First-principles data

trigonal ZrW2N3 (P-3m1)
functional: rev-vdW-DF2
volume: 10.7 Å³/atom

orthorhombic CoFe (Cmme)
functional: DFT (PBE)
volume: 11.4 Å³/atom
experiment: CoFe (Pm-3m): volume = 11.66 Å³/atom (diffraction)

orthorhombic TiMo2ReS8 (Imm2), -0.5% uniaxial strain parallel to [100]
functional: GFN1-xTB (tight binding)
remark: doubtful: it relaxed to a cell whose proportions differ from the given one's by over 8%
volume: 17.0 Å³/atom

monoclinic Hf2WVO8 (C2/m), (001) plane strained biaxially by -2%
functional: MACE-MPA-0 (machine-learned potential)
volume: 12.1 Å³/atom

tetragonal MgSnO2 (P4mm), at 4 GPa
functional: DFT-LDA
volume: 14.7 Å³/atom

tetragonal NaLi2F3 (I4/mmm), -1% uniaxial strain parallel to [001]
functional: DFT (PBE)
volume: 10.1 Å³/atom

γ-InSe (R3m)
functional: PET-OMAD-S+D3(BJ) (machine-learned potential)
volume: 27.3 Å³/atom

trigonal MgB2C2 (P-3m1)
functional: rSCAN
volume: 7.3 Å³/atom

tetragonal Ba2InGaO4F2 (I4/mmm)
functional: CHGNet 0.3.0 (machine-learned potential)
volume: 14.7 Å³/atom

Cs2AuMnCl6 (P-3m1), at 8 GPa
functional: PET-OMat-S (machine-learned potential)
volume: 23.0 Å³/atom

hexagonal MoTaS4 (P-6m2), at 1 GPa
functional: PBE+D3(BJ)
volume: 17.7 Å³/atom

tetragonal NbMoN2 (P4/mmm)
functional: MACE-MPA-0 (machine-learned potential)
volume: 10.8 Å³/atom

MoP (P-6m2), -1.2% biaxial strain in the (0001) plane
functional: DFT (PBEsol)
volume: 13.9 Å³/atom
experiment: unstrained MoP (P-6m2): volume = 14.35 Å³/atom (diffraction)

tetragonal RbAgO (I4/mmm)
functional: WC
volume: 23.9 Å³/atom
experiment: volume = 23.74 Å³/atom (diffraction)

monoclinic ordered Zr0.5Ti0.5S2 (P2_1/m)
functional: MACE-MPA-0+D3(BJ) (machine-learned potential)
volume: 18.5 Å³/atom

trigonal Y3GaN4 (P3m1), at 16 GPa
functional: DFT (PBE)
volume: 14.5 Å³/atom